DFT results

At the DFT (PBEsol) level, zircon-type GdVO4 shows a lattice constant a of 7.190 Å and a lattice constant c of 6.300 Å. Experiment gives it a = 7.211, c = 6.35 Å (zircon type, X-ray diffraction).
According to r2SCAN meta-GGA, Ni substituting for Ru in WMoRu3Co3 (space group P-6m2) (1 in 9) has a lattice constant a of 5.273 Å, a lattice constant c of 4.178 Å, a mean distance from the doped site to its 12 nearest neighbours of 2.595 Å and a change in volume per atom of -1.184 %.
According to r2SCAN meta-GGA, MgScCu2 (space group No. 194) has a lattice constant a of 4.404 Å, a lattice constant c of 7.879 Å, a density of 4.927 g/cm³, a mean distance to the nearest neighbour of 2.586 Å and a shortest distance between two atoms of 2.508 Å.
According to r2SCAN meta-GGA, Sb incorporated on the Ge sublattice in Mg2AgGeTe4 (space group No. 121) (1 in every 5 substituted) has a lattice constant a of 6.531 Å, a lattice constant c of 12.67 Å, a mean distance from the doped site to its 4 nearest neighbours of 2.974 Å and a change in volume per atom of 1.369 %.
At the r2SCAN meta-GGA level, YGaN2 (space group No. 156) shows a lattice constant a of 3.536 Å and a lattice constant c of 5.484 Å.
At the HSE06 hybrid DFT level, ScIn2CrO6 (space group No. 146) shows a lattice constant a of 5.316 Å, a lattice constant c of 14.16 Å, a density of 6.072 g/cm³, a mean distance to the nearest neighbour of 2.034 Å and a mean distance from In to its 6 nearest neighbours of 2.192 Å.
At the DFT (PBEsol) level, Zn3As2O6 (space group No. 14) shows a lattice constant a of 8.284 Å, a lattice constant b of 5.191 Å, a lattice constant c of 15.94 Å, a density of 4.316 g/cm³, a mean distance to the nearest neighbour of 1.831 Å and a β of the conventional cell of 97.28 °. Measurements on it find a = 8.244, b = 5.178, c = 15.822 Å (120 K, X-ray diffraction, on the paper's own axes). Measurements on Zn3As2O6 (reinerite, Pbam) find a density of 4.27 g/cm³ (specific gravity).
At the DFT (PBEsol) level, a (010)-oriented slab of AgIn5 (slab thickness of about 13 Å) shows a lattice constant a of 4.525 Å, a lattice constant b of 4.529 Å, a mean distance to the nearest neighbour of 3.153 Å and a height between the outermost atoms of 11.44 Å.
At the r2SCAN meta-GGA level, C substituting for As (site 6 of 6) in Ga4PAs3 (space group Cm) (1 in 12) shows a lattice constant a of 25.75 Å, a lattice constant b of 3.910 Å, a lattice constant c of 6.782 Å, a mean distance from the doped site to its 4 nearest neighbours of 2.042 Å and a change in volume per atom of -3.753 %.
At the r2SCAN+D3(BJ) level, Cl incorporated on the S sublattice (site 1 of 8) in Hf2ZrNbS8 (space group No. 156) (1 in every 32 substituted) shows a lattice constant a of 3.573 Å, a lattice constant c of 23.47 Å, a mean distance from the doped site to its 3 nearest neighbours of 2.638 Å and a change in volume per atom of -0.232 %.
At the r2SCAN meta-GGA level, Ga incorporated on the Fe sublattice (next to 9 Ni and 3 Pd) in Fe3CoPd2Ni6 (space group No. 6) (1 in every 6 substituted) shows a lattice constant a of 5.124 Å, a lattice constant b of 3.576 Å, a lattice constant c of 8.064 Å, a mean distance from the doped site to its 12 nearest neighbours of 2.572 Å and a change in volume per atom of 0.403 %.
According to r2SCAN meta-GGA, LuPtP (space group No. 187) has a lattice constant a of 4.066 Å, a lattice constant c of 3.809 Å, a density of 12.21 g/cm³, a mean distance to the nearest neighbour of 2.573 Å and a shortest distance between two atoms of 2.347 Å.